[r²SCAN] Ga3InBSb5 [R3m, No. 160]: E_f = 0.01 eV/atom
[GGA-PBEsol] CdNa2I4 [Cmmm, No. 65]: average electronic part of the relative permittivity = 3.910, static refractive index n(0) averaged over directions = 1.978
[GGA-PBEsol] LaScCS [R3m]: min. optical phonon freq. at Γ (imag. as negative) = 128.4 cm^-1
[HSE] NaNO2 [Imm2]: cell parameter a = 3.596 Å, unit cell dimension b = 5.400 Å, c lattice constant = 5.566 Å, volumetric mass density = 2.119 g/cm³, mean nearest-neighbour distance = 1.554 Å; vs measured: a = 3.518, b = 5.382, c = 5.535 Å (120 K, on the paper's own axes), density 2.1 g/cm³ (300 K)
[r²SCAN] In2CdAg3Pd3Pt3 [Cmm2, No. 35] (remark: without LO-TO splitting): highest phonon wavenumber at q = 0 (without LO–TO splitting) = 186 cm^-1
[DD-RSH-CAM] PbKCsF6 [P3m1, No. 156], (0001) biaxial strain, ε = -1%: computed minimum direct band gap = 9.186 eV
[PET-OMAD-S (machine-learned potential)] GaAs, [001]–[110] shear strain: +2.25% (remark: without LO-TO splitting): highest phonon wavenumber at q = 0 (without LO–TO splitting) = 259 cm^-1; vs measured: unstrained GaAs (F-43m): highest zone-centre phonon 269.1 cm⁻¹ (polycrystal, 295 K, micro-Raman)
[GGA-PBEsol] Ni2Fe4Ti3Hf3 [I4/mmm, No. 139]: N(E) within ~0.4 eV of EF = 0.854 states/eV per atom, Voigt–Reuss–Hill shear modulus = 55.51 GPa, VRH Young's modulus = 151.4 GPa, highest zone-center phonon frequency of the computed cell = 262.9 cm^-1, energy relative to the composition-weighted average of Hf3Fe2Ni and Ti3Fe2Ni in their P4/mmm forms = 28.85 meV/atom, isotropic Poisson ratio (VRH) = 0.364